{"compound": "γ-Ca2SiO4", "space_group": "Pnma, #62", "method": "an estimate of Eu²⁺'s light (r²SCAN+U ΔSCF and a learned potential's force constants)", "estimated Stokes shift of Eu²⁺ [eV]": 0.52, "estimated width of Eu²⁺'s emission band at 300 K [meV]": 305}
{"compound": "tetragonal ErPt2Cu", "space_group": "P4/mmm, #123", "method": "DFT (r2SCAN)", "shear modulus [GPa]": 67, "Young's modulus [GPa]": 177}